{"compound": "rhombohedral Bi2BaSe4", "space_group": "R-3m", "method": "r2SCAN+rVV10", "orientationally averaged effective hole mass (harmonic average) [m_e]": 0.454}
{"compound": "trigonal SnCdPbSe3", "space_group": "P3m1", "method": "HSE", "bulk modulus B0 [GPa]": 56}
{"compound": "tetragonal GaYGe2", "space_group": "P4/mmm", "method": "PBEsol+SOC", "mean density of states in a window of roughly ±0.2 eV centred on EF [states/eV per atom]": 0.375}
{"compound": "tetragonal In3HfSc2", "space_group": "P4/mmm", "method": "r²SCAN", "remark": "doubtful: the cells may be in different spin or electronic states, so their differences needn't come from the stated change", "c-axis lattice parameter [Å]": 13.09}
{"compound": "orthorhombic InY2Ge", "space_group": "Amm2", "method": "HSE", "mean density of states in a window of roughly ±0.2 eV centred on EF [states/eV per atom]": 0.548, "Fermi velocity averaged over the Fermi surface [10⁵ m/s]": 4.286}
{"compound": "CsNaPH", "space_group": "P3m1", "method": "HSE", "calculated band gap [eV]": 1.9}
{"compound": "orthorhombic TaHfGe", "space_group": "Fmmm", "method": "GGA-PBEsol", "mean density of states in a window of roughly ±0.2 eV centred on EF [states/eV per atom]": 0.526, "VRH shear modulus G [GPa]": 111.4, "Young's modulus E in the Hill approximation [GPa]": 275.8, "isotropically averaged Drude plasma energy [eV]": 3.998, "direction-averaged ρλ [10⁻¹⁶ Ω m²]": 14.61, "Poisson's ratio (Voigt–Reuss–Hill average)": 0.237}
{"compound": "PdPt2Bi2", "space_group": "R-3m", "system": "+1% biaxial strain in the (0001) plane", "method": "GGA-PBEsol", "remark": "without LO-TO splitting", "highest optical phonon frequency at Γ [1/cm]": 170}
{"compound": "trigonal Zr3S3Se2Te", "space_group": "P3m1", "method": "r2SCAN+D3(BJ)", "unit-cell edge length a [Å]": 3.752, "c-axis lattice parameter [Å]": 18.39, "density ρ [g/cc]": 4.853, "mean NN distance [Å]": 2.641, "shortest Se–neighbor distance in the first coordination shell [Å]": 2.653, "maximum first-shell bond length around selenium [Å]": 2.700}
{"compound": "monoclinic AgFrF5", "space_group": "C2/m", "method": "HISS", "minimum optical phonon frequency ω_min at the Γ point (imaginary modes negative) [1/cm]": 32.89}
{"compound": "tetragonal CoV2", "space_group": "I4/mcm", "method": "GGA-PBEsol", "remark": "without LO-TO splitting", "highest optical phonon frequency at Γ [1/cm]": 395}
{"compound": "hexagonal Ru3Ta", "space_group": "P63/mmc", "method": "SevenNet-l3i5 (machine-learned potential)", "minimum optical phonon frequency ω_min at the Γ point (imaginary modes negative) [1/cm]": 34.20}
{"compound": "tetragonal NaMg4SbBi2", "space_group": "P4/mmm", "method": "GGA-PBEsol", "calculated band gap [eV]": 0.2}
{"compound": "chalcopyrite CuBSe2", "method": "DFT-LDA", "calculated Eg (direct) [eV]": 1.385}
{"compound": "cubic InSr3O", "space_group": "Pm-3m", "system": "biaxially strained by -1% in the (001) plane", "method": "HSE03", "minimum optical phonon frequency ω_min at the Γ point (imaginary modes negative) [1/cm]": 80.95}
{"compound": "hexagonal RuVNbC", "space_group": "P-6m2", "method": "PET-OMAD-S (machine-learned potential)", "E_f [eV atom⁻¹]": -0.4}
{"compound": "tetragonal GaZn2La3", "space_group": "P4/mmm", "method": "HSE", "mean atomic volume [Å³ per atom]": 27}
{"compound": "rhombohedral ScKO2", "space_group": "R3m", "method": "GGA-PBEsol", "minimum optical phonon frequency ω_min at the Γ point (imaginary modes negative) [1/cm]": 112.0, "average lattice thermal conductivity at 300 K [W m⁻¹ K⁻¹]": 9.315, "lattice contribution to the thermal conductivity normal to the c axis at 300 K [W m⁻¹ K⁻¹]": 11.02, "lattice thermal conductivity in the c direction at 300 K [W m⁻¹ K⁻¹]": 5.916, "isotropic average of the lattice thermal conductivity tensor at 300 K in the absence of isotopic disorder [W m⁻¹ K⁻¹]": 9.377}
{"compound": "fluorite-type CoSi2", "space_group": "Fm-3m", "system": "-3% uniaxial strain along [111]", "method": "HSE", "mean atomic volume [Å³ per atom]": 12, "experiment": "unstrained CoSi2 (Fm-3m): volume 12.87 Å³/atom (diffraction)"}
{"compound": "rhombohedral BiAlBa2O6", "space_group": "R-3", "system": "lattice parameters set to Ba2ScBiO6 values", "method": "TM", "calculated band gap [eV]": 0.0}
{"compound": "tetragonal Al2CuPSe2", "space_group": "I-4m2", "method": "GGA-PBEsol", "calculated Eg (direct) [eV]": 0.918}
{"compound": "tetragonal AgAu3", "space_group": "I4/mmm", "method": "HISS", "mean density of states in a window of roughly ±0.2 eV centred on EF [states/eV per atom]": 0.215, "Fermi velocity averaged over the Fermi surface [10⁵ m/s]": 15.56}
{"compound": "trigonal PtTiZrS6", "space_group": "P3m1", "method": "HSE06+D3(BJ)", "remark": "without LO-TO splitting", "highest optical phonon frequency at Γ [1/cm]": 397}
{"compound": "tetragonal Cs4FrHBr4", "space_group": "I4/m", "system": "+3% [100] uniaxial strain, lateral dimensions fixed", "method": "HSE", "remark": "without LO-TO splitting", "highest optical phonon frequency at Γ [1/cm]": 364}